DFT results

La5SiTe4 (I4/m) by r²SCAN+rVV10 -> bulk modulus 59 GPa
CaMgO2 (R-3m) by r²SCAN+U -> bulk modulus 136 GPa
CuZn3Te4 (P-43m) by r²SCAN+rVV10 -> bulk modulus 54 GPa
rock-salt YN (Fm-3m) by r2SCAN -> bulk modulus 170 GPa
orthorhombic GeTe by r²SCAN+rVV10 -> bulk modulus 29 GPa; vs observed: GeTe (R3m): bulk modulus 35 GPa (synchrotron powder XRD in a diamond anvil cell)
Fe7O4(PO4)4 (P-1) by r²SCAN+U -> bulk modulus 149 GPa
Li4Ti5O12 (C2/c) by r²SCAN+U -> bulk modulus 117 GPa
MnCo5Ga4 (P4/mmm) by r2SCAN -> bulk modulus 177 GPa
NbRu6Al5 (Immm) by r2SCAN -> bulk modulus 229 GPa
MgB4 (Pnma) by r²SCAN+rVV10 -> bulk modulus 165 GPa
TlGaSe3 (P2_1/c) by r²SCAN+rVV10 -> bulk modulus 17 GPa
Ge2SbTe4 (C2/m) by r²SCAN+rVV10 -> bulk modulus 40 GPa
ordered AlSb0.75As0.25 (P-43m) by r²SCAN+rVV10 -> bulk modulus 61 GPa
Cu2ZnGeTe2Se2 (C2) by r²SCAN+rVV10 -> bulk modulus 64 GPa
InNb3O9 (P2_1) by r²SCAN+rVV10 -> bulk modulus 120 GPa
InSn2S4 (Cmmm) by r2SCAN -> bulk modulus 53 GPa